DFT results

## In5AlP5As (P3m1), +1.6% uniaxial strain along [1-100]
DFT-PBEsol results
average volume per atom: 25.1 Å³/atom

## Cr3Te4 (C2/m), -2% biaxial strain in the (010) plane
DFT-PBE results
lattice constant a: 13.82 angstrom
lattice constant b: 4.063 angstrom
unit-cell parameter c: 6.831 angstrom
mass density: 6.547 g/cm3
mean NN distance: 2.733 angstrom
shortest center-to-vertex distance in the Te coordination polyhedron: 2.709 angstrom
experiment: Cr3Te4 (C2/m): a = 13.977, b = 3.93, c = 6.862 Å (synchrotron powder XRD, on the paper's own axes)